Computed values

DFT (PBE) run on rhombohedral gallia(112̄0) surface in R3̄, #148, thickness t = 7.6 Å finished: ionization energy = 7.72 eV
DFT (PBE) run on monoclinic InAlO₃ in Cm, #8 (remark: doubtful) finished: hole mass (harmonic mean over directions) = 2.800 m_e
DFT (PBEsol) run on w-boron nitride in P6₃mc, #186, neutral N-site vacancy (V_N), 36-atom simulation cell, +1.5% equibiaxial strain parallel to (0001) finished: calculated widest gap near the Fermi level = 3.170 eV, calculated gap between filled and empty levels = 0.000 eV; vs measured: undoped BN (phase not stated): band gap = 6.4 eV (300 K, indirect)
PET-MAD-S 1.6+D3(BJ) (machine-learned potential) run on β-magnesium dichloride finished: volume = 22.0 Å³/atom; vs measured: volume = 22.68 Å³/atom (diffraction)
DFT (r2SCAN) run on tetragonal Cu₂InGaSe₄ in I4̄, #82 finished: calculated widest gap near the Fermi level = 0.346 eV, calculated gap between filled and empty levels = 0.346 eV
DFT (LDA) run on Sr3CdIrO6 in R-3c finished: lattice constant a = 9.409 Å, lattice constant c = 11.58 Å; vs measured: a = 9.657 Å (powder)
DFT (PBE) run on cubic diiridium phosphide(111) surface in Fm3̄m, #225, thickness t = 16.1 Å (remark: doubtful) finished: density of states within about 0.2 eV of the Fermi level = 0.324 states/eV per atom
DFT (PBE) run on InGaO3 in R-3, neutral H interstitial, 40-atom cell finished: calculated widest gap near the Fermi level = 1.382 eV, calculated gap between filled and empty levels = 0.000 eV; vs measured: undoped InGaO3 (β-Ga2O3 type, C2/m): band gap = 3.3 eV (approximate)